First-principles data

With PET-MAD-S 1.6 (machine-learned potential), we obtain for CaPd2As2 (space group I4/mmm) an average volume per atom of 19 Å^3/atom. Experimentally, MgS (Fm-3m) has a volume of 17.61 Å³/atom (diffraction). Calculations on MgS (space group P63mc) with PBE yield an average volume per atom of 23 Å^3/atom.